{"compound": "BP", "space_group": "R-3m", "experiment": "BP (F-43m): smallest direct gap 4.25 eV (film, photo- and electroreflectance)", "method": "GW (G0W0 from HSE06)", "computed smallest direct gap [eV]": 3.498}
{"compound": "Ba2LuTaO6", "space_group": "Fm-3m", "method": "vdW-DF-cx", "computed smallest direct gap [eV]": 3.362}
{"compound": "GeO8Si2Ti", "space_group": "Immm", "system": "-1.6% biaxial strain in the (001) plane", "method": "LDA", "computed smallest direct gap [eV]": 1.533}
{"compound": "magnesium zinc selenide (MgZn2Se3)", "space_group": "P31m", "method": "MN12-SX", "computed smallest direct gap [eV]": 2.657}